Simulation summary

La7Ac (space group Fm-3m) was studied in r²SCAN, where its volume equals 38 Å³ per atom. Within r²SCAN, Ru2Ni2Cu (space group No. 139) is found to have a volume of 12 Å³ per atom. Within r²SCAN, Hf2ZrFe (space group No. 36) (remark: doubtful) is found to have a volume of 19 Å³ per atom. DyTlSe2 (space group R-3m) was studied in r²SCAN, where its volume equals 29 Å³ per atom. post-perovskite magnesium metagermanate (space group No. 63) was studied in PBEsol, where its volume equals 9 Å³ per atom. Experiment gives MgGeO3 (C2/c) a volume of 10.88 Å³/atom (293 K, diffraction). Within r²SCAN, Hf2Ru6C (space group No. 225) is found to have a volume of 14 Å³ per atom. NiAg2CuIr3 (space group Cm) was studied in HSE06, where its volume equals 14 Å³ per atom. CaYCu2Ga4 (space group No. 38) was studied in PBEsol, where its volume equals 17 Å³ per atom. ordered W0.4Mo0.6Se2 (space group No. 8) was studied in r2SCAN+D3(BJ), where its volume equals 21 Å³ per atom. Ti2TaWCo8Ni4 (space group No. 42) was studied in r²SCAN (remark: doubtful), where its volume equals 12 Å³ per atom. Y3Cu4Si2 (space group No. 12) was studied in PBEsol, where its volume equals 18 Å³ per atom. RbK3Na2As2 (space group P3m1) was studied in r²SCAN, where its volume equals 33 Å³ per atom. AcLaTl2TeSe3 (space group No. 6) was studied in SevenNet-l3i5 (machine-learned potential), where its volume equals 36 Å³ per atom. Ta8Ag (space group I4/mmm) was studied in EAM (force field), where its volume equals 18 Å³ per atom. Within PBEsol, MgNi5Te6 (space group No. 162) is found to have a volume of 19 Å³ per atom. HfNb2Sn (space group P21/m) was studied in PET-OMAD-S (machine-learned potential) (remark: doubtful), where its volume equals 20 Å³ per atom.